L12 Ru3Nb, (001) biaxial strain, ε∥ = -2.4%, ε⊥ = 0 by DFT (r2SCAN) => density of states within about 0.2 eV of the Fermi level 0.986 states/eV per atom, mean Fermi velocity 5.388 10⁵ m/s, energy relative to the unstrained cell 34.70 meV/atom, mean in-plane stress, positive in tension -17.17 GPa
Ir2TiHfSi4 (No. 6), external pressure of 4.5 GPa by DFT-PBEsol => density of states within about 0.2 eV of the Fermi level 0.542 states/eV per atom
Ru2WZr3Si3 (No. 38) by SCAN => density of states within about 0.2 eV of the Fermi level 0.350 states/eV per atom
Ni (Fm-3m) by DFT-PBE => density of states within about 0.2 eV of the Fermi level 1.586 states/eV per atom, mean Fermi velocity 2.943 10⁵ m/s, spin polarisation near the Fermi level -78.59 %, largest spin moment on one atom 0.664 μB [observed: ordered moment = 0.6 μB (for Ni, reduced to saturation at 0 K)]
GeS (No. 194) by r2SCAN+rVV10 => density of states within about 0.2 eV of the Fermi level 0.125 states/eV per atom, energy relative to the Pnma structure 198.1 meV/atom
CoNiSi4 (R-3m), +1% biaxial strain in the (0001) plane by DFT (r2SCAN) => density of states within about 0.2 eV of the Fermi level 0.170 states/eV per atom, energy relative to the unstrained cell 2.949 meV/atom, mean in-plane stress, positive in tension 3.790 GPa
ScAlAs2 (I41/amd) by DFT-PBEsol => density of states within about 0.2 eV of the Fermi level 0.198 states/eV per atom, energy relative to the P4/mmm structure 21.30 meV/atom
Ni3PtSi4 (No. 6), biaxially strained by +0.5% in the (001) plane by LAK => density of states within about 0.2 eV of the Fermi level 0.245 states/eV per atom